At the PBEsol level, Ir₃Ru₄ (space group P3m1) (+0.75% [11-20] uniaxial strain) shows an atomic volume of 13.7 Å³ per atom.

At the PBEsol level, GaMg₃N (space group Pm-3m) shows an atomic volume of 15.5 Å³ per atom.

At the MACE-MPA-0 (machine-learned potential) level, Al₆VZr (space group P4/mmm) shows an atomic volume of 15.9 Å³ per atom.

According to EAM (force field), purple plague (AuAl2) (space group Fm-3m) has an atomic volume of 19.9 Å³ per atom. Measurements on it find a volume of 18.00 Å³/atom (diffraction).

At the PBEsol level, HfSn3Se8 (space group Pm-3m) (at 4 GPa) shows an atomic volume of 23.5 Å³ per atom.

At the SevenNet-l3i5 (machine-learned potential) level, Cu (space group I4/mmm) shows an atomic volume of 11.9 Å³ per atom. As measured, Cu (Fm-3m) has a volume of 11.81 Å³/atom (diffraction).

According to rigid-ion Morse (force field), ordered Sn₀.₅Ge₀.₅O₂ (space group P321) (at p = 1 GPa) has an atomic volume of 22.8 Å³ per atom.

According to PBE, ordered W₀.₅Mo₀.₅Se₃ (space group Pmma) has an atomic volume of 37.8 Å³ per atom.

At the PBE level, ordered Zn₀.₅Cd₀.₅Te (space group P-4m2) (+2.4% biaxial strain parallel to (001)) shows an atomic volume of 33.6 Å³ per atom.

At the PET-MAD-S 1.6 (machine-learned potential) level, O₄RuW (space group Cmmm) (-1% biaxial strain parallel to (010)) shows an atomic volume of 10.7 Å³ per atom.

At the r2SCAN+rVV10 level, Pb3ZrHf2O9 (space group Pmm2) shows an atomic volume of 14.3 Å³ per atom.

According to PBE, Ba2TiVS6 (space group P-3m1) has an atomic volume of 22.6 Å³ per atom.

At the PBEsol+D3(BJ) level, rock-salt ClLi (space group Fm-3m) shows an atomic volume of 15.5 Å³ per atom. As measured, ClLi (Fm-3m) has a volume of 17.00 Å³/atom (diffraction).

At the PBE level, Co₁₃La₆Rh₄ (space group Im-3m) shows an atomic volume of 16.9 Å³ per atom.

According to r2SCAN, AgBF4 (space group Cmcm) has an atomic volume of 13.4 Å³ per atom. In experiments on AgBF4 (Pnma), the volume is 12.09 Å³/atom (diffraction).

At the MS2 level, α-AlH₆Li₃ shows an atomic volume of 8.5 Å³ per atom. As measured, AlH6Li3 (R-3) has a volume of 8.94 Å³/atom (diffraction).